Calculated properties

| formula | symmetry | system | measured | method | result |
|---|---|---|---|---|---|
| HfIr3 | Pm-3m | -1.2% biaxial strain in the (001) plane | unstrained HfIr3 (Pm-3m): volume 15.23 Å³/atom (diffraction) | GGA-PBEsol | volume per atom 14.9 Å3/atom |
| wurtzite ZnO | P6_3mc, hexagonal | at 7.5 GPa | ZnO (hexagonal, P63mc) at ambient pressure: electron mass 0.27 m_e (300 K) | GGA-PBEsol | conduction-band effective mass 0.14 m₀ |